First-principles data

Calculations on Sc4MnSi4 (scandium manganese silicide) [C2/m] with DFT-PBE yield an energy of formation of -0.76 eV per atom. Calculations on SrFeO3 (strontium iron oxide) [C2/m] with r2SCAN+U yield a net moment of 0.00 μB per atom. Measurements on SrFeO3 (Pm-3m) find a saturation moment per atom of 0.7 μB (in a saturating field, 4 K, pulsed-field magnetization along [111]). With DFT-r2SCAN, we obtain for WReB (tungsten rhenium boride) [C2/m] a density of 17.76 g/cm³, a cohesive energy of 7.53 eV/atom and a states at Fermi level of 0.38 per eV per atom. With r2SCAN+U, we obtain for NaCr2F6 (sodium chromium fluoride) [P1] (remark: the magnetic order is undecided) a net moment of 0.00 μB per atom. With DFT-r2SCAN, we obtain for KBaGeSi3 [P2_1] (NSP calculation) a volume of 25.5 Å³ per atom. With DFT-HSE06, we obtain for BiScTe3 (bismuth scandium telluride) [R3m] a calculated band gap of 1.07 eV. With DFT-r2SCAN, we obtain for Na2TiIrO6 (sodium titanium iridium oxide) [P2_1/c] a calculated band gap of 0.00 eV. Calculations on CsCr2F6 [F222] with r2SCAN+U yield a density of 3.52 g/cm³ and an energy above competing phases of 61 meV/atom. With DFT-r2SCAN, we obtain for BaPd5 [P6/mmm] a volume of 19.3 Å³ per atom. Calculations on elpasolite Cs2KEuF6 with DFT-PBE yield an energy of formation of -3.12 eV per atom. Calculations on Ti6PdSb (titanium palladium antimonide) [Pm-3] with DFT-r2SCAN yield a volume of 16.8 Å³ per atom. With r2SCAN+rVV10, we obtain for Cs2MgSiSe4 [I-42m] a density of 4.26 g/cm³, an energy above competing phases of 48 meV/atom and a cohesive energy of 3.59 eV/atom.